Simulation summary

Compound; Symmetry; Case; Method; Remark; Result; measured
GeN2Zn; R3m, #160; at 10 GPa; PET-MAD-S 1.6 (machine-learned potential); without LO-TO splitting; highest Γ-point phonon frequency 845 cm⁻¹; GeN2Zn (Pna21) at ambient pressure: highest zone-centre phonon 785.9 cm⁻¹ (single crystal, polarized micro-Raman)
GdGe2Y; Amm2, #38; -; PBEsol; -; "lattice parameter along the a axis 3.920 Å; lattice parameter b 4.274 Å; c 10.66 Å; calculated density 7.277 g/cc; average nearest-neighbor distance 2.803 Å; minimum distance from Gd to its nearest neighbors 2.954 Å"; -
PtSe2; -; 2D form; PBE; -; theoretical electronic band gap 1.35 eV; -
EuFeCo3C; P6/mmm; -; PBE+U; -; mean atomic volume 12.7 Å³/atom; -
O2RbSc; P63/mmc, #194; -1.5% biaxial strain in the (0001) plane; r2SCAN; -; "orientationally averaged effective hole mass (harmonic average) 1.290 m_0; total energy per atom referenced to zero strain 5.968 meV per atom; average in-plane stress (tensile positive) -4.482 GPa"; -
AsScSe2Te; R3m, #160; on the lattice of ScSbSe2Te; PBE; -; theoretical min. direct gap 0.316 eV; -
CdHgSeTe; R3m; -; PBEsol; -; "calculated density 6.839 g/cc; average nearest-neighbor distance 2.711 Å; lattice parameter along the a axis 4.468 Å; c 43.78 Å; mean distance d_avg of the 4 nearest atoms from the Cd site 2.755 Å"; -
AgCoO2; P63mc, #186; -; LAK; doubtful: it includes the strain energy of another functional's geometry; E − E(R-3m) 7.77 meV per atom; -
Au2GeK2Se4; Fddd, #70; -; SevenNet-l3i5+D3(BJ) (machine-learned potential); -; K0 22 GPa; -
NbP2Ta; R-3m, #166; -; PBEsol; -; ΔHf -0.60 eV/atom; -
GaIn2O6Sc; R3, #146; +0.75% biaxial strain in the (0001) plane; PBEsol; -; mean atomic volume 11.8 Å³/atom; -
C2Ge2Si3Zr; P3m1, #156; -; rev-vdW-DF2; -; average DOS within approximately ±0.2 eV of the Fermi level 0.379 states/eV per atom; -
VMo2N3; P-6m2; +2.4% biaxial strain in the (11-20) plane; PBEsol; -; mean atomic volume 9.7 Å³/atom; -
BInSb2; P3m1, #156; -; PET-OMAD-S (machine-learned potential); -; "Hill-averaged shear modulus GH 21.70 GPa; E_VRH 57.65 GPa; elastic stiffness coefficient c11 70.12 GPa; elastic stiffness coefficient c12 34.65 GPa; elastic stiffness coefficient c13 48.75 GPa; elastic stiffness coefficient c33 131.8 GPa"; -
Ba2SnTiO6; P4mm; +4.5% shear strain between [001] and [100]; SevenNet-0 (machine-learned potential); -; "total energy per atom referenced to zero strain 7.865 meV per atom; shear stress 3.997 GPa"; -
Ga2LaO6Y; P4/mmm, #123; -; RPBE; doubtful; orientationally averaged effective hole mass (harmonic average) 2.010 m_0; -